Task: estimate the PBEsol result for Mg3Ti2O7 [Cmc21] (+2.4% biaxial strain in the (001) plane).
Answer: mean atomic volume 10.4 Å3/atom

Task: estimate the PBE result for SrMg₂Sb₂ [P3̄m1, No. 164].
Answer: mean atomic volume 30.8 Å3/atom
In the lab, SrMg2Sb2 (P-3m1) shows a volume of 29.96 Å³/atom (diffraction).

Q: What does PET-OMAD-S (machine-learned potential) give for K2PdC2 [P-3m1]?
A: The mean atomic volume is 23.4 Å3/atom.

Q: What does LAK give for cubic double perovskite Ba₂ScTaO₆?
A: The mean atomic volume is 14.4 Å3/atom.

Q: What does GFN1-xTB (tight binding) give for rutile TiO2 [P42/mnm]?
A: The mean atomic volume is 9.3 Å3/atom.
When it is measured, the volume is 10.39 Å³/atom (diffraction).

Q: What does PET-OMAD-S (machine-learned potential) give for t-HfO₂ (+1.5% [100] uniaxial strain)?
A: The mean atomic volume is 10.9 Å3/atom.
As measured, unstrained HfO2 (P21/c) has a volume of 11.53 Å³/atom (diffraction).

Task: estimate the PBE result for Fe₃Si [Pm3̄m, No. 221].
Answer: mean atomic volume 11.4 Å3/atom
When Fe3Si (Fm-3m) is measured, the volume is 11.24 Å³/atom (diffraction).

Task: estimate the PET-OMAD-S (machine-learned potential) result for In₅Bi₃ [I4/mcm, No. 140] (-2% [110] uniaxial strain).
Answer: mean atomic volume 27.9 Å3/atom

Q: What does PBE give for β-Sn3N4 [P63/m]?
A: The mean atomic volume is 17.4 Å3/atom.

Q: What does LDA give for WC-type MoP?
A: The mean atomic volume is 13.9 Å3/atom.
As measured, it has a volume of 14.35 Å³/atom (diffraction).

Task: estimate the r2SCAN result for Li2TaNbO6 [C2] (+2% biaxial strain in the (100) plane).
Answer: mean atomic volume 12.4 Å3/atom

Q: What does rigid-ion Morse (force field) give for SnO₂ [P6₂22, No. 180]?
A: The mean atomic volume is 24.0 Å3/atom.
Experimentally, SnO2 (P42/mnm) has a volume of 11.92 Å³/atom (diffraction).

Q: What does PBEsol give for KCd₄As₃ [R3̄m, No. 166]?
A: The mean atomic volume is 25.7 Å3/atom.
Experimentally, it has a volume of 25.91 Å³/atom (200 K, diffraction).

Q: What does PBEsol give for NiAl [R-3m]?
A: The mean atomic volume is 12.2 Å3/atom.
Experiment gives NiAl (Pm-3m) a volume of 11.96 Å³/atom (diffraction).

Q: What does PET-OMAD-S (machine-learned potential) give for Sn₃SeTe₂ [P3̄m1, No. 164] (under 4 GPa pressure)?
A: The mean atomic volume is 27.3 Å3/atom.

Q: What does PBEsol give for NiSc [Pm3̄m, No. 221]?
A: The mean atomic volume is 15.2 Å3/atom.
As measured, it has a volume of 15.94 Å³/atom (diffraction).

Q: What does PBE+D3(BJ) give for Hg₆SeSTe₄ [C222, No. 21]?
A: The mean atomic volume is 32.6 Å3/atom.

Q: What does GFN1-xTB (tight binding) give for Mo₃ReS₈ [P6̄m2, No. 187] (under 0.5 GPa pressure) (remark: doubtful: it relaxed to a cell whose proportions differ from the given one's by over 8%)?
A: The mean atomic volume is 17.6 Å3/atom.

Q: What does r2SCAN give for Si₆C₄SnGe [P1, No. 1]?
A: The mean atomic volume is 13.7 Å3/atom.

Task: estimate the r2SCAN result for MgLaYO₄ [I4mm, No. 107].
Answer: mean atomic volume 12.7 Å3/atom

Q: What does r2SCAN give for PbZnSe2 [P63mc]?
A: The mean atomic volume is 29.8 Å3/atom.

Q: What does PET-MAD-S 1.6 (machine-learned potential) give for Hf₂TiC₂N [P3m1, No. 156]?
A: The mean atomic volume is 11.5 Å3/atom.

Task: estimate the MACE-MPA-0 (machine-learned potential) result for SrFe₂ZrO₆ [Imm2, No. 44] (+0.5% isotropic strain within the (001) plane).
Answer: mean atomic volume 12.1 Å3/atom

Q: What does MACE-MPA-0 (machine-learned potential) give for Sc2InGa3N6 [Pm]?
A: The mean atomic volume is 10.9 Å3/atom.